DFT results

compound, symmetry, experiment, theory, lattice constant a [Å], lattice constant b [Å], lattice constant c [Å], density [g/cm³], mean distance to the nearest neighbour [Å], β of the conventional cell [°]
Ag2TeO3, "P21/c, monoclinic", "a = 4.917, b = 10.547, c = 7.004 Å (crystal structure determination, on the paper's own axes)", r²SCAN, 4.913, 10.38, 7.168, 7.125, 2.046, 93.68